[SevenNet-l3i5 (machine-learned potential)] monoclinic Au3Ag2 (No. 12), biaxially strained by +2.4% in the (001) plane: mean atomic volume = 18 Å^3/atom
[GGA-PBEsol] BaCaPt2O6 (Amm2): mean atomic volume = 12 Å^3/atom
[r²SCAN+rVV10] CoPt7Ge2 (Cm): mean atomic volume = 16 Å^3/atom
[GFN1-xTB (tight binding)] monoclinic WMoSe4 (No. 8) (remark: doubtful: it relaxed to a cell whose proportions differ from the given one's by over 8%): mean atomic volume = 19 Å^3/atom
[GFN1-xTB (tight binding)] α-Sn (Fd-3m), +1% biaxial strain in the (111) plane: mean atomic volume = 35 Å^3/atom [measured: unstrained Sn (Fd-3m): volume 34.19 Å³/atom (diffraction)]
[vdW-DF-cx] BaAuInGa2 (Imm2): mean atomic volume = 24 Å^3/atom
[PET-OMat-S (machine-learned potential)] orthorhombic Al3NPAs (No. 44), uniaxial strain ε = +0.5% along [010]: mean atomic volume = 17 Å^3/atom
[GGA-PBEsol] tetragonal K2ZnSnTe4 (No. 121): mean atomic volume = 32 Å^3/atom
[PET-MAD-S 1.6 (machine-learned potential)] tetragonal Ag2ZnHfTe4 (No. 121): mean atomic volume = 32 Å^3/atom
[SCAN] tetragonal RhPt2Zn (No. 123): mean atomic volume = 14 Å^3/atom
[GGA-PBEsol] Mn2HgSeTe2 (Cm) (remark: not the ground state): mean atomic volume = 29 Å^3/atom
[GGA-PBEsol] trigonal AgAlSe2 (No. 156), uniaxial strain ε = +0.5% along [1-100]: mean atomic volume = 21 Å^3/atom [measured: unstrained AgAlSe2 (I-42d): volume 23.83 Å³/atom (diffraction)]
[GFN1-xTB (tight binding)] orthorhombic Ga5BAs6 (No. 25): mean atomic volume = 22 Å^3/atom
[MS-B86bl] AgGa2Ge (P4/mmm): mean atomic volume = 18 Å^3/atom
[r²SCAN] monoclinic Ba3Pt3Al2ZnIn3 (No. 8): mean atomic volume = 27 Å^3/atom
[SevenNet-l3i5 (machine-learned potential)] ZrSnO4 (I-4m2): mean atomic volume = 15 Å^3/atom
[MACE-MPA-0+D3(BJ) (machine-learned potential)] In2O2ClBr (Pmm2): mean atomic volume = 21 Å^3/atom
[BLYP] Ir2ZnAl (I4/mmm): mean atomic volume = 14 Å^3/atom
[SevenNet-l3i5 (machine-learned potential)] trigonal AgTlGeCl6 (No. 149): mean atomic volume = 30 Å^3/atom
[GGA-PBEsol] BaWO4 (I41/amd): mean atomic volume = 19 Å^3/atom
[r²SCAN+rVV10] tetragonal PdNi2Zn3 (No. 123): mean atomic volume = 12 Å^3/atom
[r²SCAN] NaLi2BrI2 (I4/mmm), at 1 GPa: mean atomic volume = 26 Å^3/atom
[optB88-vdW] GaAlNP (P3m1), -2.25% uniaxial strain along [11-20]: mean atomic volume = 16 Å^3/atom
[GGA-PBEsol] orthorhombic BaS3 (No. 41), uniaxial strain ε = -2.4% along [010]: mean atomic volume = 27 Å^3/atom [measured: unstrained BaS3 (P21212): volume 24.16 Å³/atom (diffraction)]
[rVV10] TiSnPtS6 (P3m1): mean atomic volume = 21 Å^3/atom
[MACE-MPA-0 (machine-learned potential)] L11 PtCu (No. 166), 3 GPa: mean atomic volume = 14 Å^3/atom
[MACE-MPA-0+D3(BJ) (machine-learned potential)] orthorhombic SrCaSb2O4Cl2 (No. 38): mean atomic volume = 18 Å^3/atom
[MACE-MPA-0 (machine-learned potential)] orthorhombic Ta2Nb2AsN3 (No. 25), biaxially strained by +1.6% in the (001) plane (remark: doubtful: it relaxed to a cell whose proportions differ from the given one's by over 8%): mean atomic volume = 13 Å^3/atom
[MACE-MPA-0 (machine-learned potential)] In3AlSb4 (Pm): mean atomic volume = 34 Å^3/atom
[HSE] trigonal YAsO2S (No. 156): mean atomic volume = 16 Å^3/atom
[vdW-DF2] MnP-type VS, biaxially strained by -1% in the (001) plane: mean atomic volume = 15 Å^3/atom [measured: unstrained VS (Pnma): volume 14.11 Å³/atom (diffraction)]
[PET-OMat-S (machine-learned potential)] orthorhombic KAuS (No. 63) (remark: doubtful: it relaxed to a cell whose proportions differ from the given one's by over 8%): mean atomic volume = 30 Å^3/atom [measured: volume 26.89 Å³/atom (diffraction)]